| Compound | Symmetry | System | Functional | Remark | Result | observed |
|---|---|---|---|---|---|---|
| HfZn3Ga3 | R-3m, No. 166 | ε_biax = -1% in the (0001) plane | DFT-r2SCAN | - | density of states within about 0.2 eV of the Fermi energy 0.245 states/eV per atom; E_strained − E_unstrained 2.613 meV atom⁻¹; average of the two in-plane principal stresses (tension taken as positive) -2.449 GPa | - |
| Fe9Co2Ni | P4/mmm, No. 123 | - | DFT-r2SCAN | - | magnetization M 2.4 Bohr magnetons per atom | - |
| Ba2IrAl | R3m, No. 160 | - | DFT-HSE06 | - | density of states within about 0.2 eV of the Fermi energy 0.822 states/eV per atom; average Fermi velocity 2.917 10⁵ m/s; modulus of rigidity (Hill average) 5.01 GPa; aggregate Young's modulus Y (VRH) 13.85 GPa; elastic stiffness constant C11 46.75 GPa; elastic stiffness constant C12 29.07 GPa | - |
| HgPb3S2SeTe | I4mm, No. 107 | - | DFT-r2SCAN | - | formation enthalpy -0.5 eV atom⁻¹ | - |
| CdIn2S4 | R-3m | - | rev-vdW-DF2 | - | cell volume per atom 22 Å³/atom | CdIn2S4 (Fd-3m): volume = 22.48 Å³/atom (diffraction) |
| fluorite-type SnO2 | - | - | HSE06+D3(BJ) | doubtful: it includes the strain energy of another functional's geometry | formation enthalpy -1.6 eV atom⁻¹ | SnO2 (tetragonal, P42/mnm): formation enthalpy = -580.7 kJ/mol (298 K) |
| Ba2Zr2N5 | P4/mmm | on the lattice of Ba2Zr2O5 | DFT-r2SCAN | - | mean NN distance 2.249 Å; ⟨d_NN⟩ (N site, 2-fold coordination) 2.112 Å | - |
| BaCaZnSe3 | P2_1/m, No. 11 | - | DFT-r2SCAN | - | cell volume per atom 28 Å³/atom | - |